DFT results

DFT (r2SCAN) run on calcium hafnium sulfide (CaHf₂S₄) (P2/m, No. 10) finished: average volume per atom = 21.5 Å³/atom
DFT (r2SCAN) run on yttrium scandium germanide (YSc₃Ge₄) (Pmm2, No. 25) finished: average volume per atom = 20.0 Å³/atom
r2SCAN+rVV10 run on NaTe (P63/mmc) finished: average volume per atom = 31.7 Å³/atom
DFT (PBEsol) run on Ti5N4H (I4/m) finished: average volume per atom = 9.2 Å³/atom
DFT (PBEsol) run on Lu-Cu-Sn compound LuCuSn (P6₃mc, No. 186) finished: average volume per atom = 19.8 Å³/atom
DFT (r2SCAN) run on Sr-Pb-Bi compound SrPb₃Bi₄ (Pm3̄m, No. 221) finished: average volume per atom = 35.5 Å³/atom
DFT (r2SCAN) run on lithium nitride (Li₃N) (Pm3̄n, No. 223) finished: average volume per atom = 7.8 Å³/atom [experiment: Li3N (P6/mmm): volume = 11.36 Å³/atom (diffraction)]
r2SCAN+rVV10 run on BrF₄Tl (I4/mcm, No. 140) finished: average volume per atom = 18.6 Å³/atom
HSE06+D3 run on (C4H5O2N3)(NH3) (P1) finished: average volume per atom = 9.0 Å³/atom
DFT (r2SCAN) run on lanthanum bismuth tungsten oxide (LaBiWO₆) (Pc, No. 7) finished: average volume per atom = 14.0 Å³/atom
DFT (r2SCAN) run on Cl₂O₅Os₂ (I4/mmm, No. 139) finished: average volume per atom = 16.9 Å³/atom
DFT (r2SCAN) run on potassium tin fluoride (K₂SnF₆) (P4₂/mnm, No. 136) finished: average volume per atom = 19.0 Å³/atom
r2SCAN+rVV10 run on cadmium aluminum chloride (CdAlCl₄) (P1̄, No. 2) finished: average volume per atom = 26.7 Å³/atom
DFT (r2SCAN) run on CsGeI₃ (R3m, No. 160) finished: average volume per atom = 44.6 Å³/atom [experiment: volume = 42.79 Å³/atom (293 K, diffraction)]
DFT (r2SCAN) run on sodium titanium osmium oxide (Na₄Ti₃OsO₁₂) (R3c, No. 161), no spin finished: average volume per atom = 11.1 Å³/atom
DFT (r2SCAN) run on beryllium thorium telluride (Be₂ThTe₄) (Cccm, No. 66) finished: average volume per atom = 27.5 Å³/atom
DFT (r2SCAN) run on Ti6IrIn (Pm-3) finished: average volume per atom = 16.6 Å³/atom
DFT (r2SCAN) run on Ba2Mg2WSb2O12 (P312) finished: average volume per atom = 15.3 Å³/atom
DFT (r2SCAN) run on rhodium indium lead sulfide (Rh₃InPbS₂) (R3̄m, No. 166) finished: average volume per atom = 18.4 Å³/atom
r2SCAN+rVV10 run on GeI₂Sb₂ (R3̄m, No. 166) finished: average volume per atom = 35.6 Å³/atom
r2SCAN+rVV10 run on La₃SbSe₃Sr (Pm3̄m, No. 221) finished: average volume per atom = 30.4 Å³/atom
DFT (r2SCAN) run on CuAuBi2 (P-3m1) finished: average volume per atom = 23.5 Å³/atom
DFT (r2SCAN) run on SrCd (Pm-3m) finished: average volume per atom = 33.0 Å³/atom [experiment: volume = 32.07 Å³/atom (diffraction)]
DFT (r2SCAN) run on KO₈S₂Sc (C2/m, No. 12) finished: average volume per atom = 14.8 Å³/atom
DFT (r2SCAN) run on Li-Pb-Sn compound Li₂PbSn₂ (Cmmm, No. 65) finished: average volume per atom = 22.8 Å³/atom
r2SCAN+D4 run on grumiplucite (Bi₂HgS₄) (C2/m, No. 12) finished: average volume per atom = 25.6 Å³/atom [experiment: volume = 25.32 Å³/atom (diffraction)]
DFT (r2SCAN) run on ScRhPdSn2 (P3m1) finished: average volume per atom = 19.7 Å³/atom
DFT (r2SCAN) run on K₂LiO₁₂Sb₃W (P312, No. 149) finished: average volume per atom = 15.5 Å³/atom
r2SCAN+rVV10 run on Ca₃Ge₃H₂ (Cmcm, No. 63) finished: average volume per atom = 18.9 Å³/atom
DFT (r2SCAN) run on Ba₂Br₂CN₂ (C2/m, No. 12) finished: average volume per atom = 26.8 Å³/atom
DFT (r2SCAN) run on nickel indium germanide (Ni₃In₂Ge) (P6̄m2, No. 187) finished: average volume per atom = 15.9 Å³/atom
DFT (r2SCAN) run on strontium indium phosphide (Sr₃In₂P₄) (Pnnm, No. 58) finished: average volume per atom = 27.1 Å³/atom